## Ca₃N₄NaPd₄ [P4/mmm, No. 123]
r2SCAN+rVV10 results
density: 5.42 g/cm3
energy relative to competing phases: 144 meV per atom
cohesive energy (E_coh): 4.18 eV/atom
DOS at EF: 0.42 per eV per atom

## HLiPd [P4/mmm, No. 123]
phonons alone in r2SCAN, at 300 K results
electron MFP at 300 K from r²SCAN: 31.5 nm

## AlGaH₄N₂ [P3m1, No. 156]
r2SCAN+D4 results
cell volume per atom: 10 Å^3/atom

## thorium nitride chloride [P4/nmm, No. 129]
an independent-particle absorption spectrum (r2SCAN+D4, shifted to HSE06's gap) results
high-frequency dielectric constant ε∞ in the independent-particle approximation: 5.29
polarization-dependent absorption edge shift: 0.49 eV
theoretical energy of the absorption threshold above the fundamental gap: 1.04 eV

## copper monoselenide [F4̄3m, No. 216]
DFT-PBEsol results
electrical resistivity due to phonon scattering at 300 K along the least resistive direction: 19.41 μΩ·cm
resistivity anisotropy ρ_max/ρ_min: 1.00
resistivity due to phonon scattering at 77 K, calculated with Ziman's formula: 3.88 μΩ·cm
relative temperature coefficient of the electron-phonon resistivity, d(ln ρ)/dT, at 300 K: 0.35 % per K
electron momentum relaxation time at 300 K (Drude model): 7.2 fs
unscreened plasma energy ħω_p calculated with the PBEsol functional: 5.91 eV

## NaO₃W [Pm3̄m, No. 221]
DFT (r2SCAN) results
width of the transparency window above the lowest plasmon: 1.71 eV
energy width of the hyperbolic regime: 0.00 eV
chroma C*: 90
CIELAB lightness: 92
CIE a*: -17
b* component in CIE L*a*b* color space: 89

## CoZr₂ [I4/mcm, No. 140]
DFT (r2SCAN) results
largest atom-resolved magnetic moment: 0.87 μB
saturation magnetisation μ_0M_s: 0.00 T
modulus of the electron spin polarization P(EF): 0.0 %
energy by which FM order is favored over the best competing order: -20 meV per magnetic atom

## B4 magnesium selenide
r2SCAN+rVV10 results
remark: without LO-TO splitting
highest-frequency Γ mode without LO–TO splitting: 299 cm-1

## titania-II
DFT (r2SCAN) results
dω/dP of the highest-frequency Γ-point mode: 4.07 cm⁻¹ per GPa
Grüneisen parameter γ of the highest Γ-point mode: 1.13
pressure slope dν/dP of the highest-wavenumber Raman band: 4.07 cm⁻¹ per GPa
lowest Grüneisen coefficient of Brillouin-zone-centre vibrations with frequencies exceeding 50 cm⁻¹: -0.12
bulk modulus B under hydrostatic conditions: 228 GPa
highest Γ-point phonon frequency without LO–TO splitting: 822 cm-1
experiment: TiO2 (rutile, P42/mnm): highest zone-centre phonon = 826 cm⁻¹ (Raman)

## Ag₂GeRaSe₄ [I222, No. 23]
hybrid DFT (HSE06) results
theoretical minimum direct energy gap: 1.10 eV

## HgMg₂Te₃ [P3m1, No. 156]
r2SCAN+rVV10 with independent particles and r2SCAN+rVV10's gap, where absorption reaches 1 per μm results
E(α = 1 μm⁻¹): 1.01 eV

## Li7Ba3Pd2 [P-3m1], no spin
DFT (r2SCAN) results
cell volume per atom: 29 Å^3/atom

## GeNi₂Sr [P6₃/mmc, No. 194]
r2SCAN+rVV10, from the Fermi surface results
mean plasma frequency: 5.29 eV

## Hg₂In₂Ni [Pn3̄m, No. 224]
r2SCAN, for the best-conducting or the mean polarisation results
energy ħω_pl of the lowest plasma resonance (highest-conductivity or mean polarisation): 10.47 eV

## LuNa₂O₄Sc [R3̄m, No. 166]
DFT (r2SCAN) results
theoretical energy gap: 4.2 eV

## I₂SY₂ [P3̄m1, No. 164]
DFT (LDA) results
cell volume per atom: 28 Å^3/atom

## BeAlF5 [Cc]
r2SCAN+rVV10 results
magnetization M: 0.0 μB/atom

## PZr₃ [I4̄, No. 82]
DFT (r2SCAN) results
cell volume per atom: 20 Å^3/atom

## rock salt zinc(II) oxide
hybrid DFT (HSE06) results
theoretical minimum direct energy gap: 3.96 eV
experiment: ZnO (P63mc): band gap = 3.2 eV (300 K)

## AsCdK₃Se [Pmc2₁, No. 26]
DFT (r2SCAN) results
formation enthalpy: -0.9 eV/atom

## ZnMoO4 [P2/c]
r2SCAN+D4 results
static εr: 19
experiment: ZnMoO4 (P-1): static permittivity = 8.67 (ceramic, microwave frequency)

## BiGaTeO6 [P-31c]
hybrid DFT (HSE06) results
cell volume per atom: 13 Å^3/atom

## TaO2(OH)·H2O [Pc]
r2SCAN+rVV10 results
formation enthalpy: -1.9 eV/atom

## ScSe₂Tl [R3̄m, No. 166], temperature: 600, bands: hse06, carriers: electrons, doping: 19
AMSET without the carriers' screening of phonons (r2SCAN's bands fitted to HSE06's, with spin-orbit coupling) results
n-type carrier mobility at 600 K computed with AMSET: 7 cm2/V·s
μe (AMSET, 600 K, second-best axis): 7 cm2/V·s
POP share of the total electron scattering rate at 600 K (pure crystal): 94 %
Fröhlich scattering rate for electrons in the pristine material at 600 K: 269.2 per ps
μn from AMSET at 600 K and 10¹⁹ electrons/cm³: 7 cm2/V·s
electrical conductivity at an electron concentration of 10¹⁹ cm⁻³ and 600 K (AMSET): 11 S/cm